Simulation summary

According to r2SCAN, a sheet of MoSeTe in P-3m1 (1 layer) has a computed minimum direct band gap of 1.406 eV.
According to PBEsol, a sheet of HfSSe in P-3m1 (2 layers) has a computed minimum direct band gap of 1.557 eV.
At the HSE06 level, Sc₂GaAlN₄ in P4/mmm shows a computed minimum direct band gap of 1.926 eV.
According to HSE06@PBE, the (010) surface of InGaAlP₃ in Cm (5.9 Å thin film) has a computed minimum direct band gap of 1.549 eV.
According to r2SCAN+D3(BJ), a sheet of Bi4S3Se3 in C2/m (1 layer) has a computed minimum direct band gap of 1.619 eV.
At the HSE06@PBE level, the (11-20) surface of MgSnSSe in R3m (7.8 Å film) shows a computed minimum direct band gap of 1.969 eV.
According to PW91, ordered Ba₀.₅Ca₀.₅F₂ in R3̄m has a computed minimum direct band gap of 6.586 eV.
At the HSE06@PBE level, the (010) surface of ZnWO4 in P2/c (17.5 Å film) shows a computed minimum direct band gap of 4.799 eV.
According to WC, the (100) surface of ordered In₀.₈Ga₀.₂Bi in I4̄m2 (7.2 Å thin film) (remark: doubtful: the gap is so narrow that the bands may be crossed or inverted) has a computed minimum direct band gap of 0.059 eV.
At the PBE0@PBE level, a freestanding sheet of 1T-HfS₂ in P3̄m1 (number of layers: 2) shows a computed minimum direct band gap of 3.731 eV.
At the HSE06@PBE level, the (110) surface of 3C-SiC in F4̄3m (H-capped slab of thickness 6.2 Å) shows a computed minimum direct band gap of 3.431 eV. In the lab, bulk SiC (cubic, F-43m) shows a smallest direct gap of 6.0 eV (300 K).
At the PBEsol level, the (110) surface of CoSbO₄ in Imma (6.3 Å thin film) (remark: doubtful) shows a computed minimum direct band gap of 0.511 eV.
At the rSCAN level, a sheet of ScGe2SbSe5 in P3m1 (1 layer) shows a computed minimum direct band gap of 0.881 eV.
At the PBE level, the (001) surface of HfZrO4 in P21/c (5.3 Å film) shows a computed minimum direct band gap of 3.517 eV.
According to HSEsol, the (110) surface of sphalerite-type CdSe (11.0 Å thin film) has a computed minimum direct band gap of 2.004 eV. Experiment gives bulk CdSe (zincblende, F-43m) a band gap of 1.7 eV (300 K).
According to LAK, the (100) surface of InGa₂B₂P₅ in I4̄m2 (3.6 Å thin film) has a computed minimum direct band gap of 1.202 eV.
According to PBEsol, BAl₂As₂Sb in Imm2 has a computed minimum direct band gap of 1.333 eV.
According to rVV10, the (110) surface of stishovite (SiO₂) in P4₂/mnm (8.9 Å thin film) has a computed minimum direct band gap of 3.469 eV. Experiment gives bulk SiO2 (P42/mnm) an optical gap of 8.75 eV (single crystal, 290 K, optical absorption threshold).
At the LDA level, the (101̄0) surface of wurtzite GaSb (3.7 Å thin film) shows a computed minimum direct band gap of 1.592 eV. Experimentally, GaSb (P63mc) has a band gap of 0.84 eV (nanostructure, monochromated valence EELS onset).
According to PBEsol, the (100) surface of HfO2 in Pca21 (5.2 Å film) has a computed minimum direct band gap of 2.152 eV. In the lab, bulk HfO2 (monoclinic, P21/c) shows a smallest direct gap of 5.61 eV (powder, 300 K, diffuse reflectance).
At the PBE level, KNa₂AuO₂ in Pnnm shows a computed minimum direct band gap of 2.063 eV.
At the revPBE level, the (112̄0) surface of PbS in P6₃mc (6.2 Å thin film) shows a computed minimum direct band gap of 1.154 eV. In experiments on bulk PbS (rocksalt, Fm-3m), the smallest direct gap is 0.41 eV (300 K, direct).
According to LDA, the (112̄0) surface of ordered InAs₀.₈Sb₀.₂ in R3m (8.7 Å thin film) has a computed minimum direct band gap of 0.749 eV.
At the RPBE level, the (112̄0) surface of BeGeAs₂ in R3m (3.8 Å thin film) shows a computed minimum direct band gap of 1.305 eV.
According to HSE06, CdPSe₃ in R3̄ has a computed minimum direct band gap of 2.312 eV.
According to LDA, the (0001) surface of alpha-Ga₂O₃ (4.5 Å thin film) has a computed minimum direct band gap of 2.440 eV. Experimentally, bulk Ga2O3 (α (corundum), R-3c) has a smallest direct gap of 5.3 eV.
At the LDA level, a sheet of 3R-MoS2 in R3m (3 layers) shows a computed minimum direct band gap of 1.623 eV.
According to PBE, the (110) surface of zinc-blende InSb in F-43m (9.4 Å film) has a computed minimum direct band gap of 0.710 eV. Experimentally, bulk InSb (zinc blende, F-43m) has a band gap of 0.17 eV (300 K, FTIR transmittance).
At the HSE06@PBE level, ordered Al₀.₅Ga₀.₅N in Pca2₁ shows a computed minimum direct band gap of 4.127 eV.
At the HSE06@PBE level, the (100) surface of YGaAlN₃ in P2₁ (10.2 Å thin film) shows a computed minimum direct band gap of 2.937 eV.
According to LDA (VWN), a sheet of BN in P-6m2 (3 layers) has a computed minimum direct band gap of 4.375 eV. Experiment gives BN (hexagonal (layered), P63/mmc) a smallest direct gap of 6.42 eV (film, 300 K, photocurrent excitation spectroscopy).
At the HSE06 level, the (001) surface of ZrTiO4 in P21 (10.3 Å film) shows a computed minimum direct band gap of 3.930 eV. In the lab, bulk ZrTiO4 (alloy, Pbcn) shows a band gap of 3.65 eV (diffuse reflectance at room temperature).